Simulation summary

## PNO [Cc], F<sub>O</sub>, 1-in-12 replacement
DFT-r2SCAN results
computed largest energy gap near the Fermi level: 2.372 eV
computed electronic gap between occupied and empty levels: 2.091 eV

## cadmium zinc indium oxide CdZnIn<sub>4</sub>O<sub>8</sub> [C2/m], O<sub>i</sub> (q = 0), 28-atom simulation cell
DFT-HSE06 results
computed largest energy gap near the Fermi level: 1.903 eV
computed electronic gap between occupied and empty levels: 1.903 eV

## aluminium phosphide [P4<sub>2</sub>/mnm]
DFT-HSE06 results
computed largest energy gap near the Fermi level: 2.547 eV
computed electronic gap between occupied and empty levels: 2.547 eV
observed: AlP (phase not stated): band gap = 2.5 eV (at 0 or 4 K)

## BaSe3 [Pc], neutral Ba vacancy, 32-atom cell
r2SCAN-L results
computed largest energy gap near the Fermi level: 0.863 eV
computed electronic gap between occupied and empty levels: 0.000 eV
observed: undoped BaSe3 (P-421m): band gap = 1.6 eV (powder, optical absorption edge)

## PdPt3S4 [P42/m], Bi substituting for S, 1 in 16
DFT-r2SCAN results
computed largest energy gap near the Fermi level: 0.261 eV
computed electronic gap between occupied and empty levels: 0.000 eV

## orthorhombic calcium chloride [Pnnm]
HSE06@PBE results
computed largest energy gap near the Fermi level: 7.128 eV
computed electronic gap between occupied and empty levels: 7.128 eV
observed: band gap = 10.5 eV (single crystal, XPS and quantum yield)

## BaTiAs<sub>2</sub>O<sub>8</sub> [P-3], Sn<sub>As</sub>, 1-in-6 replacement
vdW-DF-cx results
remark: doubtful: the cell's symmetry or starting geometry may have kept it from a lower structure
computed largest energy gap near the Fermi level: 2.733 eV
computed electronic gap between occupied and empty levels: 0.000 eV

## francium rubidium manganese fluoride FrRbMnF<sub>6</sub> [F-43m], V<sub>Fr</sub> (q = 0), 36-atom simulation cell
DFT-r2SCAN results
computed largest energy gap near the Fermi level: 3.525 eV
computed electronic gap between occupied and empty levels: 0.000 eV